Simulation summary

When Gd4O4Se3 (space group Amm2) is calculated with HSE06 hybrid DFT, the theoretical band-gap energy is 2.0 eV. Measurements on Gd4O4Se3 (C2/m) find a band gap of 1.46 eV (powder, diffuse reflectance).

We ran phonons at Γ and the response to a field (r2SCAN+rVV10) on YSc3S6 (space group P21/m) and found that its static dielectric constant used in AMSET is 18.2 and its effective polar phonon energy is 45 meV.

We ran Eliashberg theory (on r2SCAN's linear response, with PBEsol's spin-orbit correction) on Ti3W (space group P21/m) and found that its ξ0 (clean limit, r2SCAN + any SOC correction) is 10 nm, its λep⟨(ħω)²⟩ in r²SCAN, including any correction for spin–orbit coupling is 401 meV² and its ωln is 15.9 meV.

When Pt7Cu (space group Fm-3m) is calculated with r2SCAN meta-GGA, the shear modulus is 79 GPa and the elastic modulus is 215 GPa.

We ran r2SCAN+rVV10 on GeSeS (space group I212121) and found that its density is 4.03 g/cm^3, its formation energy ΔEcp relative to the most competing phases is 4 meV/atom and its cohesive energy Ec is 3.63 eV per atom. As measured, GeSeS (β) has a density of 3.6 g/cm³ (phase obtained by shock compression).

We ran r2SCAN meta-GGA on Sr2Pd2Ag15 (space group R-3m) and found that its theoretical band-gap energy is 0.0 eV.

When B2 MnNi (space group Pm-3m) is calculated with r2SCAN meta-GGA, the net magnetization is 2.4 μB/atom.

When MgHfN2 (space group I41/amd) is calculated with DD-RSH-CAM with spin-orbit coupling, the theoretical band-gap energy is 2.0 eV.